DFT results

PBEsol run on Cs2HI (P4/mbm, no. 127), -0.5% biaxial strain parallel to (001) finished: frequency of the lowest Γ-point optical mode (negative values denote imaginary frequencies) = -27.15 cm-1
rev-vdW-DF2 run on ZnCd2Sn3O6 (P4mm, no. 99) finished: formation energy = -1.13 eV per atom
rVV10 run on CTe14 (R-3m) finished: median photon energy of the optical transitions = 1.764 eV
PBEsol run on HfTi2N2 (Immm, no. 71) (remark: without LO-TO splitting) finished: highest-frequency Γ mode without LO–TO splitting = 624 cm-1
r2SCAN run on Mn3Sn (Pm-3m) (remark: not the ground state) finished: second-order elastic constant C12 = 42.94 GPa, second-order elastic constant C44 = 58.48 GPa, largest on-site spin moment = 3.744 μB, ν_VRH = 0.216, longitudinal sound velocity vl (polycrystalline) = 4.068 km s⁻¹, vt (polycrystal) = 2.449 km s⁻¹; vs experiment: Mn3Sn (P63/mmc): ordered moment = 2.54 μB (single crystal, for Mn, single-crystal neutron diffraction at 300 K)
MS-B86bl run on Fe3N2 (I4/mmm, no. 139), opposite spins on successive (100) layers finished: N(E) within ~0.4 eV of EF = 0.829 states/eV per atom, largest on-site spin moment = 2.629 μB, E − EFM (reference started ferromagnetic) = 2.11 meV per Fe atom
PBEsol run on YNi7Al4 (Pm) finished: mean atomic volume = 12.9 Å3/atom
GW (G₀W₀@HSE06) run on CoSnF6 (I4/m, no. 87), opposite spins on successive (110) layers (remark: doubtful: the cells may differ in a second way, such as a distortion that only some of them made, so their differences needn't come from the stated change) finished: calculated energy band gap = 5.61 eV
BEEF-vdW run on Ta2MnPt9 (P4/mmm, no. 123) finished: N(E) within ~0.4 eV of EF = 0.442 states/eV per atom, spin polarization near EF = -2.25 %, largest on-site spin moment = 4.160 μB
HISS run on C38H52N2Se2 (P-1, no. 2) finished: calculated minimum direct band gap = 2.549 eV
rev-vdW-DF2 run on AuCuBi2O2S2 (P-4m2, no. 115) finished: extinction coefficient at 193 nm = 2.332
HSE06+D3 run on In5Ga3Se7S (P3m1, no. 156), pressure: 1 GPa finished: ΔV/V0 = -3.928 %
HSE06 run on ScGeTaO6 (P4_2nm, no. 102) finished: calculated minimum direct band gap = 4.018 eV
HSE06 run on Y3Hg4Al2 (C2/m, no. 12) finished: calculated energy band gap = 0.00 eV
PBEsol+SOC run on Pt2PdFe9 (P4/mmm, no. 123), uniaxial strain ε = -1.5% along [001] finished: N(E) within ~0.4 eV of EF = 1.196 states/eV per atom, largest on-site spin moment = 2.641 μB, maximum absolute local orbital moment = 0.081 μB
LDA run on CdZn5Se4Te2 (P31m, no. 157), +1.6% (0001) biaxial strain, out-of-plane dimension fixed finished: direction-averaged hole mass mh (harmonic mean) = 0.197 mₑ